MACE-MPA-0+D3(BJ) (machine-learned potential) predicts that Mg2CuGaSe4 (I-4) (at 2 GPa) has a cell volume per atom of 23 Å³ per atom.
TM predicts that NiFeAs (P-62m) (remark: doubtful) has a cell volume per atom of 12 Å³ per atom.
DFT (LDA) predicts that NbKS3 (Amm2) has a cell volume per atom of 22 Å³ per atom.
DFT-PBEsol gives ZrSnGe2O8 (P-42m) a cell volume per atom of 11 Å³ per atom.
DFT (r2SCAN) predicts that Ga2PdPt3Lu2 (P3m1) has a cell volume per atom of 18 Å³ per atom.
hybrid DFT (HSE06) gives Pd6CuAl2 (Fmmm) a cell volume per atom of 14 Å³ per atom.
Experiment gives C12H8O2S (C2/c) at ambient pressure a volume of 10.61 Å³/atom (173 K, diffraction). r²SCAN+D3(BJ) predicts that C12H8O2S (C2/c) (at 1.5 GPa) has a cell volume per atom of 9 Å³ per atom.
MACE-MPA-0 (machine-learned potential) gives Nb5IrGa2 (I4/mmm) a cell volume per atom of 17 Å³ per atom.
PET-MAD-S 1.6 (machine-learned potential) gives Bi2Zr3Sb (Cmcm) (-3% uniaxial strain along [010]) a cell volume per atom of 24 Å³ per atom.
Experimentally, MgO (Fm-3m) has a volume of 9.35 Å³/atom (300 K, diffraction). DFT (LDA) gives magnesia a cell volume per atom of 9 Å³ per atom.
EAM (force field) gives Au3Cu5Co2Fe2 (Cm) a cell volume per atom of 13 Å³ per atom.
DFT (r2SCAN) gives HgInN3O6 (R3) a cell volume per atom of 15 Å³ per atom.
When unstrained AuZr3 (Pm-3n) is measured, the volume is 20.64 Å³/atom (diffraction). DFT-PBEsol predicts that A15 AuZr3 (+1.5% biaxial strain in the (111) plane) has a cell volume per atom of 20 Å³ per atom.
HSE06+D3 gives TaScS4 (P2/m) (+2.4% biaxial strain in the (100) plane) a cell volume per atom of 22 Å³ per atom.
MACE-MPA-0 (machine-learned potential) predicts that Zn3Cu4 (I4/mmm) has a cell volume per atom of 13 Å³ per atom.
DFT-PBEsol predicts that La4FeAg2 (C2/m) (at 6 GPa) has a cell volume per atom of 23 Å³ per atom.
CHGNet 0.3.0 (machine-learned potential) predicts that WV2N3 (P3) (-1% biaxial strain in the (0001) plane) has a cell volume per atom of 10 Å³ per atom.
hybrid DFT (HSE06) gives CoNiPt2 (P-6m2) a cell volume per atom of 14 Å³ per atom.
DFT-PBEsol predicts that Pb2CdSSe2 (I4mm) (+1.6% biaxial strain in the (001) plane) has a cell volume per atom of 26 Å³ per atom.
hybrid DFT (HSE06) gives YRhH6 (R-3m) (-3% uniaxial strain along [0001]) a cell volume per atom of 8 Å³ per atom.
rev-vdW-DF2 predicts that Sn2NbS2Se4 (P3m1) (-1.2% biaxial strain in the (0001) plane) has a cell volume per atom of 23 Å³ per atom.
Measurements on Co3W (P63/mmc) find a volume of 11.69 Å³/atom (diffraction). PET-OMat-S (machine-learned potential) gives Co3W (Pm-3n) a cell volume per atom of 12 Å³ per atom.
Experiment gives unstrained CoPt (P4/mmm) a volume of 13.34 Å³/atom (diffraction). optB88-vdW gives L10 CoPt (P4/mmm) (+0.5% uniaxial strain along [001]) a cell volume per atom of 14 Å³ per atom.
DFT (r2SCAN) gives Ca6LiNa2N3Se3 (C2/m) a cell volume per atom of 20 Å³ per atom.
PET-OMAD-S (machine-learned potential) predicts that Cs2Cd2AsBi (P4mm) has a cell volume per atom of 34 Å³ per atom.
PET-OMat-S (machine-learned potential) predicts that BiAuPbSe3 (P21/m) has a cell volume per atom of 29 Å³ per atom.
rev-vdW-DF2 gives CdSiN2 (P-6m2) a cell volume per atom of 15 Å³ per atom.
DFT (r2SCAN) predicts that GaCo3Sc2 (R-3m) has a cell volume per atom of 14 Å³ per atom.
DFT (r2SCAN) gives PtMn2Sc3Ge3 (Amm2) (spins ferromagnetic) a cell volume per atom of 17 Å³ per atom.
DFT (LDA) predicts that HfNb2Cu (P4/mmm) has a cell volume per atom of 16 Å³ per atom.
Experimentally, Cr (Fm-3m) has a volume of 12.46 Å³/atom (diffraction). DFT (LDA) predicts that fcc chromium metal has a cell volume per atom of 11 Å³ per atom.
DFT-PBEsol predicts that Cu2Ba2AsSbF2 (P4mm) (+1.2% biaxial strain in the (001) plane) has a cell volume per atom of 21 Å³ per atom.